BC8 Si was studied in PBEsol, where its volume equals 18 Å3/atom. In experiments on it, the volume is 18.26 Å³/atom (diffraction).
Within r²SCAN, Ti2Ni [I4/mmm] (on the lattice of Ti2Pd) is found to have an electronic density of states near the Fermi level (within about 0.2 eV) of 0.812 states/eV per atom and a mean Fermi speed of 3.380 10⁵ m/s.
Within PBEsol, ZrAl2Ge [I4/mmm] (remark: without LO-TO splitting) is found to have a highest Γ-point phonon frequency of 317 1/cm.
Ti6Zn2As [P-62m] was studied in r²SCAN, where its volume equals 16 Å3/atom.
Within PBEsol, BaPd2Si [R-3m] (remark: doubtful) is found to have a Drude plasma energy ħω_p along the c axis of 2.081 eV.
Within PBEsol+SOC, TaPt2 [Immm] is found to have a calculated VBM–CBM gap of 0.0 eV.
Within PET-MAD-S 1.6 (machine-learned potential), α-GeTe (at 0.5 GPa) is found to have a volume of 27 Å3/atom. Experimentally, GeTe (Fm-3m) at ambient pressure has a volume of 27.27 Å³/atom (diffraction).
Within PET-OMat-S (machine-learned potential), LuMgTi4Co6 [I4/mmm] is found to have a lowest Γ-point phonon frequency excluding acoustic modes (imaginary reported as negative) of 87.95 1/cm.
Within LMBJ, CaOF [C2/m] (remark: doubtful) is found to have an average electron effective mass of 3.11 m0.
Within PBEsol, InLaTe2 [R3m] (remark: without LO-TO splitting) is found to have a highest Γ-point phonon frequency of 132 1/cm.
Ti6PdCu [Pm-3] was studied in PET-OMAD-S (machine-learned potential), where its polycrystalline longitudinal elastic wave velocity v_l equals 5.607 km/s, its polycrystalline transverse sound velocity equals 2.966 km/s and its θ_D from the mean sound velocity equals 398.1 K.
Within SCAN, RbTlS5 [Cm] is found to have a calculated VBM–CBM gap of 1.7 eV.
Na3AsS4 [Pmn2_1] was studied in r2SCANh+SOC, where its calculated minimum direct band gap equals 3.409 eV.
In2Ga2STe2Se [Pm] was studied in r2SCAN+D3(BJ), where its theoretical density equals 5.192 g/cm³, its mean nearest-neighbor separation equals 2.521 Å, its unit-cell edge length a equals 6.896 Å, its unit-cell parameter b equals 3.992 Å, its c-axis lattice parameter equals 8.949 Å and its conventional unit cell angle β equals 107.3 degrees.
Within HSE06, YC2 [P6/mmm] (on the lattice of YB2) is found to have a calculated VBM–CBM gap of 0.0 eV. In experiments on unstrained YC2 (I4/mmm), the band gap is 0 eV (a metal, no gap).
Ge2Sn3 [R3m] was studied in GFN1-xTB (tight binding) (remark: without LO-TO splitting), where its highest Γ-point phonon frequency equals 238 1/cm.
Within r2SCAN+D3(BJ), InAl4P5 [R3m] (at 3 GPa) is found to have a calculated minimum direct band gap of 2.555 eV.
LiCd2InTe4 [I-42m] was studied in optB88-vdW, where its bulk elastic modulus equals 31 GPa.
Within PET-OMat-S (machine-learned potential), BaCO3 [R32] is found to have a volume of 18 Å3/atom. As measured, BaCO3 (Pnma) has a volume of 15.19 Å³/atom (diffraction).
Within BLYP, RbNaZnO2 [I4mm] is found to have a formation energy per atom of -1.4 eV per atom.
Within PBEsol, CdAs2 [I4122] (at 4.5 GPa) is found to have a volumetric strain of -8.054 %.
Within PBEsol, KN3 [R-3m] is found to have a lowest Γ-point phonon frequency excluding acoustic modes (imaginary reported as negative) of 125.5 1/cm, an average high-frequency dielectric constant of 2.227, a long-wavelength index of refraction (isotropic average) of 1.492 and a birefringence Δn (n_e − n_o) of 0.382. Experimentally, KN3 (I4/mcm) has an electronic permittivity of 2.3 and a size of the birefringence of 0.14 (at 589 nm, approximate value).
Ba2PdAuP2 [P-6m2] (at 6 GPa) was studied in MS-PBEl, where its volume equals 23 Å3/atom.
Ba2LaRuO6 [R-3] was studied in HSE06 (remark: not the ground state; without LO-TO splitting), where its highest Γ-point phonon frequency equals 760 1/cm.